Simulation summary

TiNi3 in Pmmn
functional: vdW-DF-cx
reflectance at 589 nm: 59.60 %
refractive index at 589 nm: 4.349
extinction coefficient at 589 nm: 3.801
refractive index at 193 nm: 0.896
extinction coefficient at 193 nm: 1.893

hcp Si in P63/mmc, No. 194
functional: r2SCAN+rVV10
theoretical band gap: 0.00 eV
measured: Si (diamond cubic, Fd-3m): band gap 1.1 eV

NiTa2Cl12 in P-1, No. 2, uniaxial strain ε = -1.2% along [100]
functional: DFT-HSE06
net moment: 0.13 μB per atom

CoPd5Si3 in I-4m2, No. 119
functional: DFT-PBEsol
density of states within about 0.2 eV of the Fermi level: 0.349 states/eV per atom
shear modulus (Hill average): 60.91 GPa
Young's modulus (Hill average): 164.8 GPa
elastic constant C11: 268.3 GPa
elastic constant C12: 158.6 GPa
elastic constant C13: 132.3 GPa